First-principles data

rVV10 gives 2H-tungsten(IV) telluride (+2.4% equibiaxial strain in (0001), other strain components zero) (remark: without LO-TO splitting) a highest phonon wavenumber at q = 0 (without LO–TO splitting) of 225 cm⁻¹.
DFT (PBEsol) gives Cl6CsFr2K3 (C2/m, monoclinic) (remark: without LO-TO splitting) a highest phonon wavenumber at q = 0 (without LO–TO splitting) of 143 cm⁻¹.
DFT (PBEsol) predicts that CoZnSi (P21/m) has a crystallographic density D_x of 6.342 g/cm3, a ⟨d_NN⟩ of 2.303 Å, a unit-cell edge length a of 4.515 Å, a b of 3.819 Å, a lattice parameter c of 4.905 Å and a lattice angle β of the conventional cell of 109.3 degrees.
r2SCAN meta-GGA predicts that IrPt7 (Fm-3m) has an electron-phonon coupling parameter of 0.643 and a mean free path l_e of conduction electrons at 300 K of 3.511 nm.
DFT (PBEsol) gives ScCu2AlO4 (P-3m1) an atomic volume of 11.2 A^3/atom.
SevenNet-l3i5 (machine-learned potential) predicts that HgPdTi4 (P4/mmm, tetragonal) has an incompressibility of 130 GPa.
PBE0-1/3 predicts that GaInNa2Se4 (I-4, tetragonal) (at a pressure of 1 GPa) (remark: without LO-TO splitting) has a highest phonon wavenumber at q = 0 (without LO–TO splitting) of 263 cm⁻¹.
DD-r²SCANH gives cubic magnesium dioxide (under uniaxial strain of +1.5% in the [001] direction) a calculated VBM–CBM gap of 8.90 eV. Experiment gives MgO2 (Pa-3) an optical gap of 4.41 eV (nanostructure, UV-Vis absorption).